{"formula": "Hf2ZrSe2Te4", "sg": "P3m1, No. 156", "xc": "MS-B86bl", "density of states within about 0.4 eV of the Fermi energy [states/eV per atom]": 0.206}
{"formula": "Ti5MnPt6", "sg": "Immm, No. 71", "xc": "SevenNet-0 (machine-learned potential)", "B0 [GPa]": 212}
{"formula": "tungsten dioxydichloride", "case": "free-standing 2D crystal", "xc": "r2SCAN", "VBM depth below vacuum [eV]": 8.41}
{"formula": "B3 magnesium telluride", "case": "Te-site Br, 1/27 substitution", "xc": "optPBE-vdW", "remark": "doubtful: the moment doesn't fit the electron count, so bands are partly filled on this k-mesh", "M_tot per cell [μB]": 0.747, "maximum atom-resolved spin moment [μB]": 0.014}
{"formula": "NbTi2SiC4(11-20) slab", "sg": "P3m1, No. 156", "case": "6.5 Å thick", "xc": "PBEsol", "calculated bandgap energy [eV]": 0.00}
{"formula": "IrSn2(311) slab", "sg": "Fm-3m, No. 225", "case": "5.7 Å thick", "xc": "PBEsol", "density of states within about 0.2 eV of the Fermi energy [states/eV per atom]": 0.572}
{"formula": "ordered Cd0.75Zn0.25Te", "sg": "Pm, No. 6", "xc": "HSE06", "calculated largest Eg near the Fermi energy [eV]": 1.589, "calculated HOMO-LUMO energy gap ΔEHL [eV]": 1.589}
{"formula": "K4AuCuAs2", "sg": "C2/m", "case": "neutral Cu interstitial, 32-atom cell", "xc": "r2SCAN", "maximum host-atom displacement [angstrom]": 0.380}
{"formula": "CuZn2P2O8(001) slab", "sg": "P-1, No. 2", "case": "6.1 Å thick", "xc": "r2SCAN", "electron affinity (EA) [eV]": 6.13}
{"formula": "ScWF6", "sg": "Fm-3m, No. 225", "case": "W-site Nb, 1/4 substitution", "xc": "r2SCAN", "remark": "doubtful: a missing or small moment may come from starting with too little spin, or none", "cell parameter a [angstrom]": 8.129, "mean dopant-site bond length (CN = 6) [angstrom]": 2.025, "per-atom volume change ΔV/V0 [%]": 0.326}
{"formula": "MnGeO3", "sg": "C2/c", "case": "Sb substituting for Ge, 1 in 8", "xc": "optB88-vdW", "remark": "not the ground state", "M_tot per cell [μB]": 39, "maximum atom-resolved spin moment [μB]": 4.556}
{"formula": "Sc4RhPd2Ag", "sg": "R-3m", "xc": "SevenNet-0 (machine-learned potential)", "B0 [GPa]": 102}
{"formula": "TiRh8", "case": "(110) thin film, approx. thickness: 11 Å, orientation: {100} (parent cubic basis), substitution: Pd for outermost Rh", "xc": "HISS", "density of states within about 0.2 eV of the Fermi energy [states/eV per atom]": 0.488}
{"formula": "Ta4WC2N3", "sg": "Cm, No. 8", "case": "neutral Ta vacancy (next to 3 C and 3 N), 30-atom supercell, referenced to the pure elements", "xc": "r2SCAN+D3(BJ)-ATM", "defect formation enthalpy ΔHf [eV]": 4.60}
{"formula": "AlTiSiN", "sg": "P6_3mc, No. 186", "xc": "PET-OMAD-S (machine-learned potential)", "atomic volume [Å³/atom]": 11.9}
{"formula": "TiCoPtAl", "sg": "I-4m2", "xc": "AM05+SOC", "remark": "doubtful: the average over energy may be far from the value at the Fermi level itself, and can even change the other way", "density of states within about 0.4 eV of the Fermi energy [states/eV per atom]": 0.652}
{"formula": "LaY2Cu(110) slab", "sg": "P4/mmm, No. 123", "case": "4.9 Å thick", "xc": "r2SCAN", "density of states within about 0.2 eV of the Fermi energy [states/eV per atom]": 1.150}
{"formula": "Sr2Pt2SbAs3", "sg": "Amm2", "xc": "PET-OMat-S (machine-learned potential)", "formation energy [eV/atom]": -0.78}
{"formula": "TiSi3C4", "sg": "P3m1, No. 156", "case": "C-site P (site 4 of 8), 12.5% P-doped", "xc": "LDA", "remark": "doubtful", "M_tot per cell [μB]": 0.000, "maximum atom-resolved spin moment [μB]": 0.000}
{"formula": "Ti3Ni4", "sg": "R-3", "case": "Zr substituting for Ti, 1 in 12", "xc": "r2SCAN", "energy of substitution [eV]": 0.07}
{"formula": "AuGaSe2(010) slab", "sg": "Pna2_1, No. 33", "case": "4.3 Å thick", "xc": "PBEsol", "surface energy [J m-2]": 0.02}
{"formula": "PtPd3Au2(101) slab", "sg": "P4/mmm, No. 123", "case": "13.6 Å thick", "xc": "PBEsol", "vacuum work function [eV]": 5.19}
{"formula": "ordered GaP0.5As0.25Sb0.25", "sg": "P-4m2, No. 115", "case": "neutral As-on-Ga antisite defect (next to 2 P and 2 Sb), 32-atom supercell, referenced to the pure elements", "xc": "LDA", "remark": "doubtful: it includes the strain energy of another functional's geometry", "defect formation enthalpy ΔHf [eV]": 1.75}
{"formula": "Au8In2Ge", "sg": "Immm, No. 71", "xc": "r2SCAN", "density of states within about 0.4 eV of the Fermi energy [states/eV per atom]": 0.310}
{"formula": "BaFeO6I", "sg": "P312, No. 149", "case": "neutral Ba self-interstitial, 27-atom supercell", "xc": "PBEsol+DMFT", "remark": "not the ground state", "largest screened d-shell local moment in the paramagnetic phase [μB]": 4.767, "largest instantaneous d-shell moment m_inst [μB]": 4.790}
{"formula": "MgYSc(001) slab", "sg": "P4/nmm, No. 129", "case": "13.8 Å thick", "xc": "PBEsol", "vacuum work function [eV]": 2.84}
{"formula": "BaRuP(100) slab", "sg": "P4/nmm, No. 129", "case": "4.0 Å thick", "xc": "r2SCAN", "remark": "doubtful", "density of states within about 0.2 eV of the Fermi energy [states/eV per atom]": 1.010}
{"formula": "CaMnIrGe2(100) slab", "sg": "I-4m2, No. 119", "case": "6.0 Å thick", "xc": "HISS", "net magnetization [μB per atom]": 0.81}
{"formula": "BeZn3S4(100) slab", "sg": "I-42m, No. 121", "case": "13.1 Å thick", "xc": "HSE06", "electron affinity (EA) [eV]": 4.71}
{"formula": "Mn3FeAl4", "sg": "P4/mmm", "case": "Ni substituting for Fe, 1 in 4", "xc": "PBEsol", "energy of substitution [eV]": -0.77}
{"formula": "aluminium", "sg": "P4_132, No. 213", "experiment": "Al (Fm-3m): volume = 16.41 Å³/atom (diffraction)", "xc": "EAM (force field)", "atomic volume [Å³/atom]": 17.3}
{"formula": "rhodium monoboride(10-10) slab", "sg": "P6_3/mmc, No. 194", "case": "8.7 Å thick", "xc": "PBEsol", "calculated bandgap energy [eV]": 0.00}